Computed values

With DFT (PBEsol), we obtain for GaAu₂Cu₉ in P-3m1 (remark: without LO-TO splitting) an ω_max(Γ) of 233 1/cm.
Calculations on Lu₂TiO₅ in C2/c with SevenNet-l3i5 (machine-learned potential) (remark: without LO-TO splitting) yield an ω_max(Γ) of 685 1/cm.
With r2SCAN meta-GGA, we obtain for CsSrH₂F in P4/mmm (+2% isotropic strain within the (001) plane) a lowest ω_opt(Γ) (< 0 if imaginary) of 32.12 1/cm, a mean clamped-ion dielectric constant of 2.707, a directionally averaged long-wavelength refractive index of 1.645 and a birefringence n_∥ − n_⊥ relative to the optic axis of -0.017.
With revTPSS, we obtain for Hf₃N in P6₃22 (remark: doubtful: it includes the strain energy of another functional's geometry) a formation enthalpy of -1.02 eV atom⁻¹.
Calculations on In₃GaTeS₃ in Pm (+0.5% isotropic strain within the (001) plane) with DFT (PBEsol) yield a volume per atom of 24.6 Å³ per atom.
With DFT-LDA, we obtain for CdZn₃Se₃Te in R3m (remark: without LO-TO splitting) an ω_max(Γ) of 243 1/cm.
With PET-OMat-S (machine-learned potential), we obtain for HfRu₂Si₂ in I4/mmm a Voigt–Reuss–Hill shear modulus of 73.47 GPa, an E_VRH of 195.6 GPa, a c11 of 285.8 GPa, a c12 of 142.6 GPa, a c13 of 142.8 GPa and a c33 of 305.5 GPa.
Calculations on zinc-blende ZnSe in F-43m (at 1 GPa) with DFT-LDA yield a mean clamped-ion dielectric constant of 7.531, a directionally averaged long-wavelength refractive index of 2.744 and a birefringence n_∥ − n_⊥ relative to the optic axis of 0.000. Experiment gives ZnSe (F-43m) at ambient pressure a refractive index of 2.44 (at 2300 nm). Experiment gives ZnSe (cubic, F-43m) at ambient pressure an electronic permittivity of 5.9.
Calculations on Gd₅In in P4/mmm with DFT (PBEsol) yield a lowest ω_opt(Γ) (< 0 if imaginary) of 46.54 1/cm.
Calculations on Mg₃Au₂In in P4/mmm with OFR2 yield a calculated band gap of 0.00 eV.
With HSE06 hybrid DFT, we obtain for CsRb₂At₃ in P-3m1 a calculated band gap of 3.93 eV.
With DFT (PBEsol), we obtain for TiIrHgAl in F-43m a volume per atom of 15.8 Å³ per atom.
Calculations on HfZr₂SiO₈ in I-42m (under 15 GPa) with r2SCAN meta-GGA yield a static dielectric constant of 18.7.
Calculations on NiCu₄ in I4/m (with the lattice vectors of TiCu₄) with PET-OMat-S (machine-learned potential) (remark: without LO-TO splitting) yield an ω_max(Γ) of 193 1/cm.
With rVV10, we obtain for black P in Cmce (-2.25% uniaxial strain along [100]) a volume per atom of 20.3 Å³ per atom. Experiment gives unstrained P (Cmce) a volume of 19.03 Å³/atom (293 K, diffraction).
Calculations on LuCu₄Ga in Cmmm with PET-OMAD-S (machine-learned potential) yield a lowest ω_opt(Γ) (< 0 if imaginary) of 47.71 1/cm.
With MACE-MPA-0+D3(BJ) (machine-learned potential), we obtain for Mg2In2S3Te2 in P-3m1 a Voigt–Reuss–Hill shear modulus of 16.12 GPa, an E_VRH of 41.72 GPa, a c11 of 63.69 GPa, a c12 of 27.67 GPa, a c13 of 13.23 GPa and a c33 of 68.28 GPa.
Calculations on NaTbO₂ in I4₁/amd with DFT (PBEsol) yield a maximum local spin moment of 5.816 μ_B.
With DFT (PBEsol), we obtain for Sc3Ag2Ir in P-3m1 a volume per atom of 18.1 Å³ per atom.
Calculations on CaGe₄O₉ in C2 (+0.5% isotropic strain within the (010) plane) with DFT (PBEsol) yield a calculated direct gap E_g,dir of 3.196 eV.
With DFT (PBEsol), we obtain for Ca₄LaB₃O₁₀ in Cm (under 5 GPa) a volume per atom of 12.2 Å³ per atom. Experiment gives Ca4LaB3O10 (Cm) at ambient pressure a volume of 13.01 Å³/atom (diffraction).
With HSE06+BSE, we obtain for Ruddlesden-Popper Ba₂ZrO₄ in I4/mmm a n_BSE(589 nm) of 2.167.
Calculations on ordered CuGa₀.₅Al₁.₅ in P-4m2 with HSE06 hybrid DFT yield a calculated band gap of 0.00 eV.
Calculations on TlInS in Cmcm (-0.8% isotropic strain within the (001) plane) with PET-OMAD-S (machine-learned potential) yield a strain energy E_s of 0.859 meV per atom and a mean in-plane stress σ_∥ (positive = tensile) of -0.665 GPa.